HSE06 gives tetragonal Al$_{4}$P$_{3}$Bi (space group I$\bar{4}$2m) a computed smallest direct gap of 1.643 eV.
AK13 predicts that trigonal Sc$_{2}$In$_{3}$AlN$_{6}$ (space group P3m1) (+2.4% equibiaxial strain in (0001)) has a computed smallest direct gap of 1.896 eV.
r2SCAN+D3(BJ)-ATM predicts that monoclinic BaSbSe$_{2}$F (space group P2$_{1}$/c) has an effective mass of electrons of 0.45 mₑ.
r2SCAN gives Pb3SnTe4 (space group C2/m) (+1% biaxial strain in the (001) plane) an atomic volume of 34.7 Å³/atom.
TASK gives CBrAs (space group R3m) (-0.5% biaxial strain in the (0001) plane) a hole effective mass (harmonic mean over directions) of 1.616 mₑ.
optPBE-vdW gives trigonal Sn$_{2}$PtS$_{3}$Se$_{3}$ (space group P3m1) (pressure: 3 GPa) an atomic volume of 22.2 Å³/atom.
PET-MAD-S 1.6 (machine-learned potential) predicts that orthorhombic ordered In$_{0.8}$Al$_{0.2}$P$_{0.8}$Sb$_{0.2}$ (space group Imm2) has an atomic volume of 26.2 Å³/atom.
PBEsol gives trigonal In$_{3}$Au$_{2}$Co$_{2}$Sb$_{3}$ (space group P3m1) an incompressibility of 95 GPa.
revTPSS predicts that monoclinic Cs$_{2}$LaYO$_{4}$ (space group P2/m) has a formation enthalpy of -2.62 eV per atom.
revTPSS predicts that tetragonal BaZrPb$_{2}$O$_{6}$ (space group P4mm) (remark: doubtful: it includes the strain energy of another functional's geometry) has a formation enthalpy of -2.12 eV per atom.
RPA@r2SCAN predicts that Pd3In (space group Fm-3m) has a formation enthalpy of -0.51 eV per atom. In experiments on Pd3In (I4/mmm), the formation enthalpy is -212.6 kJ/mol (powder, 320 K, liquid-tin solution calorimetry).
PBEsol predicts that Rb2PdS2 (space group Cmc21) has a formation enthalpy of -0.90 eV per atom.
PBEsol predicts that cubic Li$_{3}$VTe$_{4}$ (space group P$\bar{4}$3m) (remark: doubtful) has a static relative permittivity of 5.8.
MACE-MPA-0 (machine-learned potential) gives orthorhombic Ta$_{5}$Mo (space group Cmmm) (pressure: 4 GPa) an atomic volume of 17.5 Å³/atom.
PET-OMat-S (machine-learned potential) predicts that Sc2CrNi9 (space group P4/mmm) (+1.5% uniaxial strain along [001]) has an energy difference ΔE with respect to the unstrained lattice of 1.186 meV per atom and an applied uniaxial stress (σ > 0 for tension) of 2.146 GPa.
r2SCAN predicts that Ba2Si3O8 (space group P21) (+1.5% biaxial strain in the (001) plane) has a static relative permittivity of 9.0. As measured, unstrained Ba2Si3O8 (P21/c) has a static permittivity of 8.2 (polycrystal, 98.6% dense, Hakki-Coleman resonator).